Calculated properties

With DFT-r2SCAN, we obtain for cubic MgPdIn [F4̄3m, #216] a bulk modulus of 78 GPa. Calculations on the (103) facet of orthorhombic YRu₅Al₇ [Imm2, #44] with DFT-PBEsol yield a surface energy of 2.03 J/m2. Calculations on cubic WAl₁₂ [Im3̄, #204] with DFT-r2SCAN yield a bulk modulus of 96 GPa. With DFT-r2SCAN, we obtain for TmAlO3 [Pnma] a formation energy of -3.70 eV/atom. With DFT-HSE06, we obtain for SrMg2N2 [P-3m1] a calculated least direct gap of 2.96 eV. Calculations on the (101) facet of tetragonal Na₂TlVO₄ [I4̄2m, #121] (another cut of the same face) with DFT-r2SCAN yield a surface energy of 0.33 J/m2. Calculations on the (103) surface of CaGeOSe2 [P212121] with r²SCAN+rVV10 yield a surface energy of 0.59 J/m2. With DFT-r2SCAN, we obtain for Co3RuPd2 [P4/mmm] a largest atomic moment of 2.20 μB, a magnetisation of 1.12 T, a size of the spin polarisation at Fermi level of 15 % and a lead of parallel spins over the best other order of 15 meV per magnetic atom. Calculations on monoclinic Mn₅O₈ [C2/m, #12] with DFT-r2SCAN yield a volume of 10.3 Å³/atom. When Mn5O8 (C2/m) is measured, the volume is 10.42 Å³/atom (diffraction). Calculations on the (0001) facet of trigonal Hf₃TaWSi₃N [P3̄1m, #162] with DFT-PBEsol yield a surface energy of 2.61 J/m2. Calculations on rhombohedral MgPt₂Te₂ [R3̄m, #166] with DFT-r2SCAN yield a bulk modulus of 95 GPa. With r²SCAN+rVV10, we obtain for rhombohedral Rb₂Ba₃Si₄Te₄O₂₄ [R3̄, #148] a magnetic moment of 0.00 μB/atom. Calculations on tetragonal Zr₃Ge₂O₁₀ [I4₁/a, #88] with DFT-r2SCAN yield a bulk modulus of 216 GPa. Calculations on monoclinic Cd₉In₁₄GeS₃₂ [C2/m, #12] with DFT-r2SCAN yield a volume of 23.1 Å³/atom. Calculations on tetragonal KSr₂Ir₆Ge₂Si₂As₂ [I4/mmm, #139] with DFT-r2SCAN yield a calculated band gap of 0.00 eV. Calculations on monoclinic RbY₂InSe₄ [P2/m, #10] with r²SCAN+rVV10 yield a density of 4.95 g/cm³ and a cohesive energy of 4.64 eV/atom. Calculations on the (011) facet of orthorhombic VOsB₄ [Pmma, #51] with DFT-r2SCAN yield a work function of 4.38 eV. Calculations on the (312) facet of monoclinic Rh₅Bi₈ [C2/m, #12] with r²SCAN+rVV10 yield a surface energy of 0.84 J/m2. Calculations on tetragonal Fe₃CuAl₄ [P4/mmm, #123] with DFT-r2SCAN yield a density of 5.56 g/cm³, an energy above competing phases of 28 meV/atom, a cohesive energy of 4.25 eV/atom and a states at Fermi level of 0.21 per eV per atom. With r²SCAN+rVV10, we obtain for monoclinic AsSe₂ [C2, #5] a density of 4.86 g/cm³, an energy above competing phases of 23 meV/atom and a cohesive energy of 2.91 eV/atom. Calculations on the (001) surface of YZrGa4 [I-4m2] with DFT-r2SCAN yield an adsorption energy of whole N2 in r2SCAN of -0.90 eV. With DFT-r2SCAN, we obtain for triclinic Mg₅TeSe₃S [P1, #1] a bulk modulus of 49 GPa. With HSE06+D3, we obtain for orthorhombic TlBi₂B₅O₁₂ [Pnma, #62] a volume of 11.9 Å³/atom. With DFT-HSE06, we obtain for α-PbO2 [Pbcn] a calculated least direct gap of 0.29 eV and a density of 9.81 g/cm³. In the lab, it shows a density of 9.8 g/cm³ (α, columbite, X-ray density).